Formula & Space group & System & Method & Remark & Result & expt. \\
\hline
Na2MnI6 & Fm-3m & - & SevenNet-l3i5 (machine-learned potential) & - & average volume per atom 37.6 Å³/atom & - \\
Pt5Ni & P4/mmm & alternating spin-up and spin-down (001) planes & DFT-LDA & doubtful & magnetic moment 0.00 μ_B/atom & - \\
AgCo4Ni3 & P3m1 & -2.25% biaxial strain parallel to (0001), zero out-of-plane strain & BEEF-vdW & - & density of states within about 0.2 eV of the Fermi energy 1.057 states/eV per atom; degree of spin polarisation around E_F -70.59 %; maximum atom-resolved spin moment 1.716 μB; energy relative to the unstrained structure 18.07 meV atom⁻¹; average in-plane normal stress (+ tensile, − compressive) -11.23 GPa & - \\
In2AlP2As & Cm & - & GGA-PBEsol & - & G_Hill 34.18 GPa; E_VRH 87.98 GPa; polycrystalline Poisson's ratio ν (Hill average) 0.287; empirically estimated Vickers hardness 5.161 GPa; speed of sound (longitudinal, polycrystalline) 5.063 km s⁻¹ & - \\
Fe3Al2 & Fdd2 & -1.6% biaxial strain parallel to (010) & GGA-PBEsol & doubtful & energy relative to the unstrained structure 6.164 meV atom⁻¹ & - \\
SrAuS2 & C2/m & - & GGA-PBEsol & - & electron effective mass m* 0.22 m0 & - \\
RuNiSi & P4/nmm & - & PET-OMat-S (machine-learned potential) & - & heat of formation -0.40 eV/atom & - \\
HfTaV2Ge2 & P4mm & - & LAK & - & density of states within about 0.2 eV of the Fermi energy 0.352 states/eV per atom & - \\
V4Fe5Al & P4/mmm & - & GGA-PBEsol & - & magnetic moment 0.22 μ_B/atom & - \\
K2MnGeF6 & R-3 & -1% biaxial strain parallel to (0001) & GGA-PBEsol & - & magnetic moment 0.50 μ_B/atom & - \\
C5H4Cl2OS2 & C2/c & - & r2SCAN+D3(BJ)-ATM & - & average volume per atom 14.3 Å³/atom & - \\
C18H10Cl2Sb2O4 & P21/c & - & PBEsol+D3(BJ) & - & density of states within about 0.4 eV of the Fermi energy 0.058 states/eV per atom & - \\
Y3ScO6 & R-3 & +2.25% biaxial strain parallel to (10-10) & DD-r2SCANH & - & theoretical band gap 6.92 eV & - \\
NbWS3Se & R3m & - & r2SCAN+D3(BJ) & - & theoretical band gap 0.00 eV & - \\
YScGe & I4/mmm & - & DFT-LDA & - & density of states within about 0.2 eV of the Fermi energy 1.323 states/eV per atom & - \\
Ge2N2O & Imm2 & +2% biaxial strain parallel to (100) & HSE06@PBE & - & theoretical band gap 3.90 eV & - \\
K4Sn4As2SbP & Cm & - & GGA-PBEsol & - & theoretical minimum direct energy gap 0.529 eV & - \\
La3Ni2S6 & I4/mmm & - & rMS-RPBEl & - & theoretical band gap 0.00 eV & - \\
SnTiO3 & Amm2 & - & HSE06 hybrid DFT & - & theoretical minimum direct energy gap 2.847 eV & - \\
C4Cl4S3 & P-1 & -0.75% biaxial strain in the (001) plane & r2SCAN+rVV10 & - & average volume per atom 20.1 Å³/atom & unstrained C4Cl4S3 (P-1): volume = 21.18 Å³/atom (180 K, diffraction) \\
BaLaFeNbO6 & Cm & - & SevenNet-0 (machine-learned potential) & without LO-TO splitting & maximum zone-center phonon frequency (no LO-TO splitting) 713 1/cm & - \\
FeNiSi & P63/mmc & - & HSE06 hybrid DFT & doubtful & average volume per atom 11.5 Å³/atom & - \\
WTi2O6 & P-31m & - & TM & - & density of states within about 0.2 eV of the Fermi energy 0.423 states/eV per atom; degree of spin polarisation around E_F 65.81 %; maximum atom-resolved spin moment 0.833 μB & - \\
CrPt6Pb & P4/mmm & - & MACE-MPA-0 (machine-learned potential) & - & average volume per atom 16.4 Å³/atom & - \\